First-principles data

| crystal | symmetry | case | method | mean atomic volume [Å³ per atom] | observed |
|---|---|---|---|---|---|
| InAl₂P₃ | P3m1 | - | WC | 22.0 | - |
| layered LiCoO2 | R-3m | +1.2% uniaxial strain along [1-100] | r²SCAN | 8.0 | unstrained LiCoO2 (R-3m): volume = 8.06 Å³/atom (diffraction) |
| Mn₂Co₃Al | Cmmm | under biaxial strain of +2.25% in the (100) plane | MACE-MPA-0 (machine-learned potential) | 12.2 | - |
| Ba₄Bi₂O | I4mm | - | r²SCAN | 37.9 | - |
| HfNb₃Sn₂ | Amm2 | - | SCAN+rVV10 | 19.4 | - |
| SnSi₆C | P4̄2m | under biaxial strain of +1.2% in the (001) plane | BLYP | 20.2 | - |
| TiCoSi | P4/nmm | - | GGA-PBEsol | 13.0 | - |
| MgCd₂ZnSe₄ | Pm | at p = 2 GPa | GGA-PBEsol | 25.2 | - |
| rutile molybdenum dioxide | - | - | LDA+U | 11.4 | volume = 11.02 Å³/atom (diffraction) |
| MgScAu2 | Fm-3m | - | SOGGA | 17.8 | - |
| MgZn₈ | I4/mmm | - | r²SCAN | 14.9 | - |
| Cs2PbCl6 | P-3m1 | - | optB86b-vdW | 30.9 | Cs2PbCl6 (Fm-3m): volume = 31.38 Å³/atom (diffraction) |
| La₂SnN | R3̄m | - | DFT-LDA | 23.8 | - |
| CsKRb₂Mg₄Sb₄ | I4mm | - | vdW-DF2 | 36.5 | - |
| Se₂S | C2 | under biaxial strain of -1.2% in the (010) plane | MACE-MPA-0+D3(BJ) (machine-learned potential) | 27.5 | - |
| Zn₅SSe₃Te | Imm2 | - | Stillinger-Weber (force field) | 23.4 | - |